DFT results

Q: What does DD-r2SCANH with spin-orbit coupling give for YCuI4 (P4/nbm)?
A: The calculated band gap is 3.2 eV.

Q: What does r2SCAN give for BiAs3O6 (P4332)?
A: The density is 5.13 g/cm³, the energy above competing phases is 22 meV/atom and the cohesive energy is 4.08 eV/atom.

Task: estimate the r2SCAN result for Au₂Ta₄N₃ (P6₃/mmc, no. 194).
Answer: net magnetic moment 0.0 μB/atom

Task: estimate the r2SCAN result for scheelite-type gadolinium vanadate.
Answer: bulk modulus 151 GPa
Measurements on GdVO4 (I41/amd) find a bulk modulus of 114.6 GPa (powder, ultrasonic measurements).

Q: What does DD-r2SCANH with spin-orbit coupling give for PbPtF6 (R-3)?
A: The excess of the least direct gap over the band gap by DD-r2SCANH is 0.49 eV.

Task: estimate the r2SCAN result for TmAu₂Cd (Fm-3m, no. 225).
Answer: density 13.95 g/cm³, energy above competing phases -6 meV/atom and states at Fermi level 0.44 per eV per atom

Q: What does r2SCAN give for TlCaB₅O₁₀ (P2₁/c, no. 14)?
A: The formation energy is -2.5 eV/atom.

Q: What does r2SCAN+rVV10 give for K₃TlNbO₃F₃ (I4mm, no. 107)?
A: The density is 4.61 g/cm³ and the cohesive energy is 4.79 eV/atom.

Task: estimate the r2SCAN result for CaSc₂O (P4/nmm, no. 129).
Answer: shear modulus 43 GPa and Young's modulus 108 GPa

Q: What does r2SCAN give for the (210) face of BaCdH₄ (Pnma, no. 62)?
A: The ionization energy is 5.7 eV.

Task: estimate the r2SCAN result for the (11-20) surface of SiO2 (P6222).
Answer: ionization energy 8.1 eV
In the lab, SiO2 (amorphous) shows an ionisation energy of 9.4 eV.

Task: estimate the r2SCAN, without spin-orbit coupling, averaged at 300 K, over all directions result for Cs₃K(TeO₃)₂ (P321, no. 150).
Answer: mean hole mass 2.99 mₑ